First-principles data

tetragonal cobalt silicide (Co4Si) [I4/m], uniaxial strain ε = -0.5% along [001]; BEEF-vdW; density of states within about 0.2 eV of the Fermi level: 1.307 states/eV per atom; spin polarisation near the Fermi level: -61.70 %; largest spin moment on one atom: 1.243 μB
HfTi2C2 [Immm]; PET-OMat-S (machine-learned potential); volume: 13.3 Å³ per atom
tetragonal Cu2HgSiS4 [I-42m]; GAM; mean electron mass: 0.19 electron masses
triclinic Na2LiInBr2Cl4 [P1]; r2SCAN+D3(BJ)-ATM; highest zone-centre vibration of the computed cell: 275.4 cm⁻¹; energy of mixing from Na2LiInBr6 and Na2LiInCl6 in the R3 structure: -0.287 meV/atom
orthorhombic Sr2Mg2HfScPd4 [C222]; PET-OMat-S (machine-learned potential); shear modulus (Hill average): 23.58 GPa; Young's modulus (Hill average): 62.62 GPa; Poisson's ratio (Hill average): 0.328; longitudinal speed of sound in a polycrystal: 3.853 km/s; transverse speed of sound in a polycrystal: 1.949 km/s; elastic Debye temperature: 227.6 K
monoclinic rubidium sodium magnesium oxide (RbNaMgO2) [C2/c]; r2SCAN+D3(BJ); static permittivity: 10.0
trigonal Mn9Co2Pt intermetallic [P-3m1]; hybrid DFT (HSE06) (remark: doubtful: it includes the strain energy of another functional's geometry); energy of mixing from Mn3Co and Mn3Pt in the Pm-3m structure: 404.2 meV/atom
rhombohedral tin carbide (Sn5C3) [R3m]; DFT (r2SCAN); density: 6.338 g/cm³; mean distance to the nearest neighbour: 2.105 Å; lattice constant a: 3.481 Å; lattice constant c: 47.16 Å; mean distance from the Sn site to its first shell of neighbours: 2.536 Å
BaSiO3 [R-3m], -4.5% uniaxial strain along [1-100], other dimensions held; AM05; energy relative to the unstrained cell: 23.75 meV/atom; uniaxial stress, positive in tension: -15.07 GPa
trigonal Rb3BrI2 [P-3m1]; N12; hole mass (harmonic mean over directions): 1.531 m_e; shear modulus (Hill average): 5.33 GPa; Young's modulus (Hill average): 13.52 GPa; elastic constant C11: 16.30 GPa; elastic constant C12: 5.40 GPa
γ-magnesium orthogermanate, [001] axis strained by +3%, remaining dimensions unchanged; rigid-ion Morse (force field) (remark: without LO-TO splitting); top optical phonon: 849 cm⁻¹ [observed: unstrained Mg2GeO4 (Fd-3m): highest zone-centre phonon 777 cm⁻¹ (powder, Raman)]
tetragonal rubidium gold bromide (Rb3AuBr2) [I4/mmm]; WC; calculated band gap: 3.00 eV
CdHfN2 [R-3m]; DFT (r2SCAN); energy of formation: -0.93 eV per atom
HP-bismuth(III) oxide [P31c]; DFT (PBEsol); static permittivity: 48.9 [observed: Bi2O3 (P21/c): static permittivity 40]
tetragonal calcium iridium cobalt silicide (CaIrCoSi2) [I-4m2]; vdW-DF2; bulk modulus: 107 GPa
triclinic HfVTa4Nb4 intermetallic [P-1]; optPBE-vdW; volume: 18.2 Å³ per atom
tetragonal CoAu3 intermetallic [P4/mmm]; MACE-MPA-0 (machine-learned potential) (remark: not the ground state); elastic constant C44: 43.17 GPa; Poisson's ratio (Hill average): 0.397; longitudinal speed of sound in a polycrystal: 3.371 km/s; transverse speed of sound in a polycrystal: 1.392 km/s; elastic Debye temperature: 184.5 K
orthorhombic francium silver sulfide (FrAgS) [Cmcm]; DFT (PBEsol); volume: 37.1 Å³ per atom
chalcopyrite copper aluminum disulfide [I-42d], -3% equibiaxial strain in (110); DFT (PBEsol); volume: 17.4 Å³ per atom [observed: unstrained CuAlS2 (I-42d): volume 18.38 Å³/atom (diffraction)]
orthorhombic TaW2 intermetallic [Cmme]; DFT (PBEsol); calculated band gap: 0.00 eV
monoclinic yttrium scandium aluminum nitride (YScAl2N4) [P2/m], +1.2% equibiaxial strain in (001); DFT (r2SCAN); longest distance from N to its first shell of neighbours: 2.327 Å; strain normal to the (001) plane: -0.466 %
triclinic indium aluminum bismuth antimonide (In4AlBi2Sb3) [P1]; DFT (PBEsol); energy of formation: -0.02 eV per atom
monoclinic ordered Cs2PtSTe0.5Se0.5 [Cm], at p = 4 GPa; DFT (r2SCAN); static permittivity: 8.5
monoclinic ordered Cu2Sn0.5Si0.5S3 [Cm], -2.4% equibiaxial strain in (001); DFT (r2SCAN); energy relative to the unstrained cell: 10.33 meV/atom; mean in-plane stress, positive in tension: -3.752 GPa